Simulation summary

With PBE+D3(BJ), we obtain for a two-dimensional crystal of Zn2PBr (space group R3m) (1 layer) an energy of formation of -0.3 eV/atom.
Calculations on the (111) facet of alpha-elemental tin (space group Fd-3m) (11.3 Å film, hydrogen-capped) with DFT (PBEsol) yield an ionization energy of 4.6 eV.
With DFT (PBEsol), we obtain for the (11-20) facet of Ti2ZrCN2 (space group P3m1) (6.2 Å film) a density of states within about 0.2 eV of the Fermi level of 0.464 states/eV per atom.
With AM05, we obtain for a Ga_Si center (site 2 of 4) in elemental silicon (Si) (space group C2/m) (3.12% Ga) a calculated widest gap near the Fermi level of 0.328 eV and a calculated gap between filled and empty levels of 0.000 eV. As measured, undoped Si (cubic, Fd-3m) has a band gap of 1.12 eV (298 K).
With PBE+D3(BJ), we obtain for the (11-20) surface of In5P3Sb2 (space group R3m) (8.7 Å film) an ionization energy of 4.9 eV.
With DFT (PBEsol), we obtain for an Ag_Ba center in Ba2LaTaO6 (space group C2/m) (1 in 8) a net spin moment of the cell of 1 μB and a largest spin moment on one atom of 0.265 μB.
With DFT (r2SCAN), we obtain for the (11-20) facet of PbSnSeTe (space group R3m) (8.8 Å film) an electron affinity of 3.7 eV.
Calculations on ZnCu2O3 (space group Pmmn) with DFT (r2SCAN) yield a density of states within about 0.4 eV of the Fermi level of 0.349 states/eV per atom.
Calculations on a Hg_Cu center (4-fold site) in Cu4SnAs10 (space group R3m) (1 in 8) with AM05 (remark: doubtful: it includes the strain energy of another functional's geometry) yield a substitution energy of 0.5 eV.
With DFT (PBEsol), we obtain for Pb4HfNbTi2O12 (space group Amm2) a mean distance from Nb to its 6 nearest neighbours of 2.004 Å.
With DFT (r2SCAN), we obtain for a V_Se[0] center (next to 2 Bi and 4 Sb) in a sheet of BiSb3Se2Te4 (20-atom cell) an ionization energy of 4.5 eV.
With DFT (PBE), we obtain for carbon dioxide (CO2) (space group P6222) a mean electronic relative permittivity of 3.339.
With DFT (PBEsol), we obtain for In3GaAs4 (space group P1) a lattice constant a of 4.226 Å, a lattice constant b of 7.324 Å and a lattice constant c of 7.333 Å.
Calculations on the (11-20) surface of PbSnSe2 (space group R-3m) (8.7 Å film) with hybrid DFT (HSE06) yield an electron affinity of 3.4 eV.
With SevenNet-0+D3(BJ) (machine-learned potential), we obtain for silver(I) perrhenate (AgReO4) (space group I41/a) an energy of formation of -1.3 eV/atom. In experiments on it, the formation enthalpy is -736.38 kJ/mol.
Calculations on a V_O[0] center (next to 1 Ti) in Ba2TiSnO6 (space group Amm2) (30-atom cell) with DFT (PBE) yield a largest spin moment on one atom of 0.000 μB.
Calculations on the (010) facet of Si2CGe (space group Cm) (5.1 Å film) with DFT (PBEsol) yield a calculated band gap of 0.0 eV.
With DFT (PBE), we obtain for a V_Al[0] center (next to 2 As and 2 Sb) in Al2AsSb (space group P-4m2) (32-atom cell) a mean outward shift of the defect site's first shell of neighbours of -0.224 Å and a largest shift of a host atom of 0.319 Å.
Calculations on a two-dimensional crystal of HfSSe (space group P21/m) (1 layer) with HSE06@PBE yield a calculated smallest direct gap of 1.761 eV.
With PBE+U, we obtain for a (101) film of CuO (about 8 Å thick, with Se for the outermost O) (remark: doubtful) a work function of 5.0 eV.
Calculations on Cu substituting for Ni in half-Heusler NiMnSb (space group F-43m) (25% Cu) with AM05 (remark: doubtful: the average over energy may be far from the value at the Fermi level itself, and can even change the other way) yield a spin polarisation near the Fermi level of 31.19 %.
With DFT (PBE), we obtain for the (11-20) facet of Zn5Se2Te3 (space group R3m) (6.4 Å film) a surface energy of 0.3 J/m2.
Calculations on InGa3N4 (space group Cm) with HSE06@PBE yield a calculated smallest direct gap of 2.182 eV. In experiments on In0.25Ga0.75N (alloy, wurtzite, P63mc), the band gap is 2.71 eV (film, spectroscopic ellipsometry).
Calculations on tantalum tetratelluride (TaTe4) (space group P4/mcc) with PET-MAD-S 1.6 (machine-learned potential) yield a volume of 30 Å³/atom. Measurements on TaTe4 (P4cc) find a volume of 28.89 Å³/atom (diffraction).
With r²SCAN+SOC, we obtain for Sn substituting for Sb in breithauptite (NiSb) (space group P63/mmc) (1 in 16) a density of states within about 0.4 eV of the Fermi level of 0.475 states/eV per atom.
Calculations on the (001) surface of Pb3S2Se (space group Immm) (19.0 Å film) with DFT (PBEsol) (remark: doubtful) yield a work function of 4.2 eV.
With DFT (PBE), we obtain for Ba2Ca2LiMg3Zn4 (space group Pm) a calculated band gap of 0.0 eV.
With DFT (r2SCAN), we obtain for the (110) facet of FePtNi2 (space group Pmmm) (4.2 Å film) a net moment of 1.3 μB/atom.
Calculations on the (100) facet of LaSi2NbO8 (space group I-4m2) (6.9 Å film) with DFT (PBEsol) yield a surface energy of 0.5 J/m2.
Calculations on the (100) facet of YAg2 (space group I4/mmm) (7.3 Å film) with PW91 yield a work function of 3.4 eV.
Calculations on a two-dimensional crystal of BiAsSe2Te (space group R3m) (3 layers) with r²SCAN+D3(BJ) (remark: doubtful) yield an electron affinity of 5.0 eV.
With WC, we obtain for the (111) facet of face-centered cubic gold (16.5 Å film) (remark: doubtful: it includes the strain energy of another functional's geometry) a surface energy of 0.9 J/m2. Measurements on Au (Fm-3m) find a mean surface energy of 1.39 J/m² (at the melting point).